Ti2O2Te (C2, #5) / r²SCAN+U / incompressibility 123 GPa
MgPd4Au3 (I4/mmm, #139) / r2SCAN / incompressibility 154 GPa
CuAu2O4 (I4_1/a, #88) / r²SCAN+U / incompressibility 126 GPa
Mn5GeO12 (Cmmm) / r2SCAN / incompressibility 255 GPa
ScTi3Mo3 (R-3) / r2SCAN / incompressibility 148 GPa
Li5Si2B12 (C2, #5) / r2SCAN / incompressibility 105 GPa
Ge2Te3 (R-3, #148) / r²SCAN+rVV10 / incompressibility 17 GPa
SbTeSe (C2/m, #12) / r²SCAN+D4 / incompressibility 24 GPa
Ta2ZnC (P63/mmc) / r2SCAN / incompressibility 197 GPa
KYHf3CN4 (R-3m, #166) / r2SCAN / incompressibility 158 GPa
ScTiNi2 (P4/mmm) / r2SCAN / incompressibility 137 GPa
Na2GaAlSn4 (P2_1, #4) / r2SCAN / incompressibility 42 GPa
TiPdSn (P6_3mc, #186) / r2SCAN / incompressibility 130 GPa
LiYF4 (lithium yttrium fluoride) (I4_1/amd, #141) / r2SCAN / incompressibility 85 GPa [experiment: LiYF4 (I41/a): bulk modulus = 81 GPa]
Ni3CuZn4 (I4/mmm, #139) / r2SCAN / incompressibility 162 GPa
LaSn3 (lanthanum tristannide) (Cmcm, #63) / r2SCAN / incompressibility 56 GPa [experiment: LaSn3 (Pm-3m): bulk modulus = 51.5 GPa (295 K, from elastic constants of the neutron phonon dispersion)]
TiMo2 (P-3m1, #164) / r²SCAN+rVV10 / incompressibility 213 GPa
BeSiAs2 (Pmc2_1, #26) / r2SCAN / incompressibility 84 GPa
NaCr3Te3 (P6_3/m, #176) / r2SCAN / incompressibility 24 GPa
Mn3ScO6 (P1, #1) / r2SCAN / incompressibility 187 GPa
Rb2GdYS4 (R-3m, #166) / r2SCAN / incompressibility 46 GPa
MgHfSe2 (P63/mmc) / r²SCAN+rVV10 / incompressibility 97 GPa
Co7Ge (Fm-3m, #225) / r2SCAN / incompressibility 189 GPa
Ti4P3S (P-6m2, #187) / PBEsol / incompressibility 145 GPa